Simulation summary

| Crystal | Space group | System | Functional | Remark | Theoretical band gap E_g [eV] | experimental value |
|---|---|---|---|---|---|---|
| rubidium hexafluorotungstate(V) | R-3 | with the lattice vectors of RbCrF6 | TASK | doubtful: the cells may be in different spin or electronic states, so their differences needn't come from the stated change | 0.00 | - |
| AlVNb6 | Cmmm | - | r2SCAN+SOC | - | 0.00 | - |
| Ga2AuAlBa | Imm2 | - | hybrid DFT (HSE06) | - | 0.00 | - |
| Ca2Cu2PAs | P-6m2 | - | WC+SOC | - | 0.00 | - |
| zinc telluride | P63mc | pressurized to 2 GPa | GW (G0W0@r2SCAN) | - | 2.63 | ZnTe (F-43m) at ambient pressure: band gap = 2.26 eV |
| PtTa4 | I4/m | - | HSE12s | - | 0.00 | - |
| α-V2O5 | Pmmn | +3% biaxial strain in the (100) plane | r2SCANh | - | 3.26 | unstrained V2O5 (Pmmn): band gap = 2.3 eV |
| AlGaIn2Sb4 | Pm | - | PBEsol+SOC | - | 0.00 | - |